Calculated properties

| Crystal | Space group | Case | Method | Remark | Result | observed |
|---|---|---|---|---|---|---|
| PdNiZn2 | P4/mmm | +0.8% [110] uniaxial strain | PBE | - | density of states within about 0.2 eV of the Fermi energy 0.401 states/eV per atom; Fermi-surface average of vF 5.976 10⁵ m/s; strain energy per atom 0.308 meV per atom; stress along the uniaxial loading direction (positive for tension) 1.177 GPa | - |
| B3N2P | Cm | -2.4% [010] uniaxial strain | GFN1-xTB (tight binding) | - | volume 7.7 Å³/atom | - |
| HfIn | Pm-3m | - | PBEsol | - | volumetric mass density 11.48 g/cm³; average nearest-neighbor distance ⟨dNN⟩ 3.020 angstrom; lattice parameter a 3.487 angstrom; mean In-site bond distance (CN = 8) 3.020 angstrom | - |
| TiMoC | P3m1 | - | MS2 | doubtful: it includes the strain energy of another functional's geometry | formation energy -0.44 eV atom⁻¹ | - |
| CoPtNi2Si4 | Pm | - | r2SCAN | - | density of states within about 0.2 eV of the Fermi energy 0.278 states/eV per atom | - |
| K3MoF6 | Fm-3m | - | r2SCAN | - | volumetric mass density 2.982 g/cm³; average nearest-neighbor distance ⟨dNN⟩ 2.314 angstrom; lattice parameter a 8.999 angstrom; avg. 1NN shell distance (F site) 2.044 angstrom | density = 3.23 g/cm³ ((NH4)3FeF6 type), a = 8.784 Å ((NH4)3FeF6 type, single crystal, X-ray diffraction) |
| TiPtSi | F-43m | - | PET-OMat-S (machine-learned potential) | - | volume 17.1 Å³/atom | - |
| diamond-cubic Ge | Fd-3m | - | LAK | - | volume 24.3 Å³/atom | volume = 22.63 Å³/atom (diffraction) |
| In4PAsSb2 | R3m | +2% biaxial strain in the (0001) plane, other dimensions held | PBEsol | - | computed E_gap 0.00 eV | - |
| HfW3O8 | P2/m | - | LAK | - | computed E_gap 0.00 eV | - |
| Pt2Ge | Pnma | at the lattice parameters of Co2Ge | PBE | - | density of states within about 0.4 eV of the Fermi energy 0.295 states/eV per atom | - |
| CdAl | R-3m | - | PET-OMat-S (machine-learned potential) | - | volume 20.0 Å³/atom | - |
| rhombohedral BaTiO3 | - | - | PBEsol | - | mean electronic dielectric constant ε∞ 5.570; n∞ (orientational average) 2.360; Δn (ne − no) -0.146 | BaTiO3 (P4mm): refractive index = 2.4 (average index), size of the birefringence = 0.064 (single crystal, at 600 nm); BaTiO3 (tetragonal perovskite, P4mm): electronic permittivity = 5.3 (single crystal, ellipsometry) |
| AlInN2 | P3m1 | at the lattice parameters of AlGaN2 | PBEsol | - | elastic constant C33 483.1 GPa; elastic constant C44 33.14 GPa; Voigt-Reuss-Hill Poisson ratio ν_VRH 0.421; longitudinal sound velocity vl (polycrystalline) 7.645 km s⁻¹; transverse elastic wave velocity in the polycrystal 2.830 km s⁻¹; θD^el 431.2 K | - |
| rutile-type VF2 | - | - | mBJ | - | electron effective mass m* 1.81 mₑ | - |
| Ti3Mn3Sn2 | P-6m2 | +1% [0001] uniaxial strain | revPBE | doubtful | net magnetic moment μ 0.73 μ_B/atom | - |
| V2C | Fd-3m | - | PBE | - | density of states within about 0.4 eV of the Fermi energy 0.932 states/eV per atom | - |
| Sc2InN3 | Immm | under uniaxial strain of -3% in the [010] direction, other dimensions fixed | LDA | - | electron effective mass m* 0.40 mₑ | - |
| K5CuSe3 | P-62m | at the lattice parameters of K5NaSe3 | r2SCAN | - | average nearest-neighbor distance ⟨dNN⟩ 2.911 angstrom; mean Cu-site bond distance (CN = 3) 2.447 angstrom | - |
| AgLiSO4 | P63 | on the lattice of KLiSO4 | PBE | - | lowest zone-centre optic mode frequency (negative when imaginary) -56.98 cm^-1; mean electronic dielectric constant ε∞ 2.661; n∞ (orientational average) 1.631; Δn (ne − no) 0.014 | - |
| SnGe3 | P3m1 | +1.6% (0001) biaxial strain | PBEsol+SOC | - | density of states within about 0.2 eV of the Fermi energy 0.094 states/eV per atom; strain energy per atom 5.427 meV per atom; average of the two in-plane principal stresses (tension taken as positive) 2.053 GPa | - |
| NiO8Cl2 | - | sheet | HSEsol | - | largest on-site spin moment 1.747 μ_B | - |
| Sn4S3Se2Te3 | Pm | -2.4% [010] uniaxial strain | PBE+D3(BJ) | - | volume 26.3 Å³/atom | - |
| KNbCl6 | F-43m | - | PBE+D3(BJ) | - | volume 29.5 Å³/atom | - |
| Fe9NiPd2 | P4/mmm | - | EAM (force field) | doubtful: it relaxed to a cell whose proportions differ from the given one's by over 8% | lowest zone-centre optic mode frequency (negative when imaginary) 103.6 cm^-1 | - |
| K2TaNbO6 | P4/mmm | - | GW (G0W0 from PBE) | - | computed E_gap 2.69 eV | KTa0.5Nb0.5O3 (alloy): band gap = 3.6 eV |
| VNbO4 | I-4m2 | AFM, alternating (101) planes | PBEsol | - | net magnetic moment μ 0.00 μ_B/atom | - |
| In4Se3S | P3m1 | - | HSE06 | - | computed direct band gap 1.174 eV | - |
| 3C-SiC | F-43m | - | PET-MAD-S 1.6 (machine-learned potential) | without LO-TO splitting | highest-frequency Γ mode without LO–TO splitting 756 cm^-1 | highest zone-centre phonon = 797.5 cm⁻¹ (3C (zinc blende), 292 K, FTIR reflectance) |
| In3GaSe2S2 | R3m | - | MACE-MPA-0+D3(BJ) (machine-learned potential) | - | formation energy -0.55 eV atom⁻¹ | - |
| Gd3CuSi2 | Pnma | - | PBE+U | - | largest on-site spin moment 7.070 μ_B | - |
| PbAlGeH | P3m1 | - | RPBE | - | formation energy 0.20 eV atom⁻¹ | - |